FeLaSrO4 (space group I4mm)
functional: r2SCAN+U
cell volume per atom: 13.6 A^3/atom

TiCaN2 (space group P4/nmm)
functional: DFT (PBE)
cell volume per atom: 13.6 A^3/atom
experiment: TiCaN2 (Pmmn): volume = 13.41 Å³/atom (293 K, diffraction)

TlLa2Ge2 (space group P4/mbm)
functional: DFT (PBE)
ΔE_f: -0.72 eV per atom

CrGeO4 (space group I4_1md)
functional: r2SCAN+rVV10
magnetization M: 0.33 μB/atom

rhombohedral AlLaO3 (space group R-3c), no spin
functional: r2SCAN meta-GGA
cell volume per atom: 10.9 A^3/atom
experiment: AlLaO3 (R-3c): volume = 10.85 Å³/atom (diffraction)

MnAs2O4 (space group I-4)
functional: r2SCAN+U
mass per unit volume: 3.34 g/cm3
formation energy with respect to competing phases: 77 meV atom⁻¹

ordered Cs0.8K0.2Br (space group R-3m)
functional: r2SCAN meta-GGA
cell volume per atom: 46.1 A^3/atom

HfTl2Cl6 (space group I4/m)
functional: DFT (PBE)
mass per unit volume: 4.75 g/cm3
atomization energy per atom: 3.69 eV per atom
experiment: HfTl2Cl6 (Fm-3m): density = 5.25 g/cm³

Ru2SrSi2 (space group I4/mmm)
functional: DFT (PBE)
ΔE_f: -0.66 eV per atom

NaCs3Te (space group Pm-3m)
functional: DFT (PBE)
ΔE_f: -0.53 eV per atom

CuS6 (space group C2)
functional: DFT (PBE)
ΔE_f: 0.02 eV per atom

CuLaGe (space group P6_3/mmc)
functional: r2SCAN meta-GGA
ΔE_f: -0.74 eV per atom

Nb2Mo2O11 (space group R-3m)
functional: r2SCAN meta-GGA
mass per unit volume: 3.89 g/cm3
formation energy with respect to competing phases: 8 meV atom⁻¹
atomization energy per atom: 6.14 eV per atom

Ba2Ni9B6 (space group R-3m)
functional: DFT (PBE)
magnetization M: 0.00 μB/atom

Co3K4F12 (space group P4/mmm)
functional: r2SCAN+U
magnetization M: 0.26 μB/atom

CuNi(SeO3)2 (space group P21/c)
functional: r2SCAN+U
cell volume per atom: 11.2 A^3/atom

PtIr2Mg5 (space group I4/mcm)
functional: r2SCAN meta-GGA
cell volume per atom: 17.9 A^3/atom

MnAsO4 (space group P-1)
functional: r2SCAN+U
cell volume per atom: 13.8 A^3/atom
experiment: MnAsO4 (P21/c): volume = 11.89 Å³/atom (293 K, diffraction)

Al4Ba2GeSi3 (space group P4mm)
functional: r2SCAN meta-GGA
cell volume per atom: 23.3 A^3/atom

NiP2 (space group P2_1/c)
functional: DFT (PBE)
cell volume per atom: 13.7 A^3/atom
experiment: NiP2 (C2/c): volume = 14.59 Å³/atom (diffraction)

TlNd3 (space group Pm-3m)
functional: DFT (PBE)
remark: 4f levels left out
calculated VBM–CBM gap: 0.00 eV

Fe2LaSi3 (space group Cmcm)
functional: r2SCAN meta-GGA
maximum atomic magnetic moment μ_max: 1.67 μB
saturation magnetization: 0.00 T
absolute DOS spin polarization at E_F: 0.0 %
FM stabilisation energy against the most favourable competing order: -9 meV per magnetic atom

olivine Fe2SiSe4
functional: r2SCAN meta-GGA
cell volume per atom: 21.3 A^3/atom

V5Si3 (space group I4/mcm)
functional: DFT (PBE)
magnetization M: 0.00 μB/atom

HfMg2O4 (space group Imma)
functional: r2SCAN+U
mass per unit volume: 5.90 g/cm3
formation energy with respect to competing phases: 66 meV atom⁻¹

TiSrF6 (space group R-3)
functional: PBE0
cell volume per atom: 13.2 A^3/atom

Pd2OsWTi4 (space group P4/mmm)
functional: DFT (PBE)
magnetization M: 0.00 μB/atom

MoK2O3F (space group I4mm)
functional: r2SCAN meta-GGA
magnetization M: 0.00 μB/atom

Pt2K3RbC4 (space group P-3m1)
functional: HSE06 hybrid DFT
calculated VBM–CBM gap: 1.60 eV

ZnMnVO4 (space group Imma)
functional: r2SCAN+U
magnetization M: 0.86 μB/atom

Be2IrCo (space group Fm-3m), double counting: fixed, kelvin: 600
functional: PBEsol+DMFT at 600 K with a fixed double counting
smaller of the magnetic-ion shares of the valence and conduction band edge states in DMFT, taken as 0 when no gap exists or a wide band sets it: 0.0 %

SrBr2·2H2O (space group C2/m)
functional: r2SCAN+rVV10
magnetization M: 0.00 μB/atom